First-principles data

Calculations on substitutional S on the O site (site 3 of 3) in Ba6O5F (C2/m, monoclinic) (substituted fraction x = 1/15) with HSE06 yield a density of states within about 0.4 eV of the Fermi level of 0.176 states/eV per atom.
Calculations on CdAl2S3Se (P1, triclinic) with N12 yield a calculated widest gap near the Fermi level of 2.609 eV and a calculated gap between filled and empty levels of 2.609 eV.
With r²SCAN, we obtain for TiGe2 (Pnma, orthorhombic) a density of states within about 0.4 eV of the Fermi level of 0.311 states/eV per atom.
Calculations on Fe substituting for Al in Pt2CuAl (P4/mmm) (1 in 8) with r²SCAN yield a density of states within about 0.4 eV of the Fermi level of 0.257 states/eV per atom, a spin polarisation near the Fermi level of -16.83 %, a net spin moment of the cell of 4.405 μB and a largest spin moment on one atom of 3.557 μB.
Calculations on MgCd2SSe2(010) (Cmc2_1, orthorhombic) (thickness t = 7.3 Å) with TASK yield an ionization energy of 6.2 eV.
With r²SCAN, we obtain for PdPtNiTe6 (P312, trigonal) a density of 8.391 g/cm³, a mean distance to the nearest neighbour of 2.627 Å, a lattice constant a of 6.925 Å, a lattice constant c of 5.365 Å, a mean distance from Pd to its 6 nearest neighbours of 2.714 Å and a mean distance from Pt to its 6 nearest neighbours of 2.695 Å.
With PBEsol, we obtain for substitutional Sc on the Ti site (site 1 of 3) in Ti5RhPd4 (P4/mmm, tetragonal) (substituted fraction x = 1/20) a substitution energy of -0.1 eV.
With MACE-MPA-0 (machine-learned potential), we obtain for Cr3MoFe2 (Amm2) a shear modulus (Hill average) of 93.55 GPa, a Young's modulus (Hill average) of 241.4 GPa, a highest zone-centre vibration of the computed cell of 259.1 cm⁻¹, a Poisson's ratio (Hill average) of 0.290, a longitudinal speed of sound in a polycrystal of 6.270 km/s and a transverse speed of sound in a polycrystal of 3.408 km/s.
With LDA, we obtain for the (010) surface of MgZn2S2Se (Imm2) (11.8 Å film) an electron affinity of 4.1 eV.
Calculations on RbTlO (C2/m, monoclinic) with HISS+SOC yield a calculated smallest direct gap of 2.823 eV.
With PBEsol, we obtain for substitutional Zn on the Al site (site 4 of 6) in Al3As2Sb (P1, triclinic) (substituted fraction x = 1/12) a substitution energy of 0.7 eV.
With optPBE-vdW, we obtain for a neutral Y vacancy (14-fold site) in ordered Y2AgIn0.5Ga0.5 (R-3m, rhombohedral) (relative to the pure elements, supercell of 32 atoms) (remark: doubtful: it includes the strain energy of another functional's geometry) a formation energy of 1.8 eV.
With PET-OMAD-S (machine-learned potential), we obtain for Pt3Ag7 (Pmm2, orthorhombic) a volume of 16 Å³ per atom.
Calculations on a neutral P vacancy (4-fold site) in CaP4 (P2_1/c, monoclinic) (Ca-rich limit, 30-atom supercell) with LDA (remark: doubtful: it includes the strain energy of another functional's geometry) yield a formation energy of 1.2 eV.
Calculations on TiTaPtAl3(010) (Amm2, orthorhombic) (thickness t = 11.6 Å) with r²SCAN+SOC yield a density of states within about 0.2 eV of the Fermi level of 0.548 states/eV per atom.
With r²SCAN, we obtain for a neutral In antisite on the Sn site in Ba5In2Sn (Fmmm, orthorhombic) (32-atom supercell) a mean outward shift of the defect site's first shell of neighbours of 0.029 Å and a largest shift of a host atom of 0.381 Å.
With r²SCAN, we obtain for a neutral Sb-on-P antisite in In4PAs2Sb (P-42m) (32-atom cell) a mean outward shift of the defect site's first shell of neighbours of 0.202 Å and a largest shift of a host atom of 0.203 Å.
With r²SCAN+rVV10, we obtain for a neutral Co vacancy in Ru2CoPtAl4 (Cmmm, orthorhombic) (32-atom supercell) a density of states within about 0.4 eV of the Fermi level of 0.422 states/eV per atom, a spin polarisation near the Fermi level of 1.28 %, a net spin moment of the cell of 0.532 μB and a largest spin moment on one atom of 0.827 μB.
Calculations on a sheet of HfZrS2Se2 with r²SCAN+D3(BJ)-ATM yield an electron affinity of 5.0 eV.
Calculations on substitutional N on the S site in LaCu3S3 (R-3, rhombohedral) (substituted fraction x = 1/12) with MACE-MPA-0 (machine-learned potential) yield a substitution energy of 2.0 eV.
With r²SCAN+D3(BJ), we obtain for ordered In0.5Ga0.5S0.75Se0.25 (Cm, monoclinic) a lattice constant a of 16.26 Å, a lattice constant b of 3.758 Å, a lattice constant c of 6.525 Å, a density of 4.574 g/cm³, a mean distance to the nearest neighbour of 2.387 Å and a β of the conventional cell of 97.56 °.
Calculations on L12 Pt3Pb (Pm-3m, cubic) with HSE06 yield a volume of 17 Å³ per atom. Measurements on Pt3Pb (Pm-3m) find a volume of 16.71 Å³/atom (diffraction).
With HSE06, we obtain for Nb3Al2C(001) (P4_132, cubic) (thickness t = 3.5 Å) a calculated band gap of 0.0 eV.
Calculations on a neutral Cu antisite on the Zr site in Zr3Co2Cu3 (P31m, trigonal) (24-atom supercell) with HSE06 yield a density of states within about 0.4 eV of the Fermi level of 0.551 states/eV per atom.
Calculations on neutral Cu in an interstitial position in CaAgBi (Cmc2_1, orthorhombic) (24-atom supercell) with r²SCAN yield a largest shift of a host atom of 2.056 Å.
With HSE06, we obtain for ZrPdAg(10-10) (P6_3/mmc, hexagonal) (thickness t = 12.3 Å) a density of states within about 0.2 eV of the Fermi level of 0.607 states/eV per atom.
Calculations on HfSn2SiO8(010) (Immm, orthorhombic) (thickness t = 9.8 Å) with HSE03 yield an ionization energy of 7.4 eV.
With MS-B86bl, we obtain for substitutional Ge on the Al site (site 1 of 2) in InAl2P3 (R3, rhombohedral) (substituted fraction x = 1/16) a net spin moment of the cell of 0.995 μB and a largest spin moment on one atom of 0.144 μB.
Calculations on CuHfNS(11-20) (R-3m, rhombohedral) (thickness t = 5.4 Å) with HSE06 yield a calculated smallest direct gap of 1.906 eV.
With HISS, we obtain for Zr2Zn3In3 (Pmmm, orthorhombic) a density of states within about 0.4 eV of the Fermi level of 0.230 states/eV per atom.
With AM05, we obtain for the (11-20) surface of CsGaBiH (P3m1) (9.1 Å film) an ionization energy of 3.4 eV.
With r²SCAN, we obtain for a neutral Sn vacancy (7-fold site) in Co3Sn7 (Im-3m, cubic) (Co-rich limit, 40-atom supercell) (remark: doubtful) a formation energy of -0.1 eV.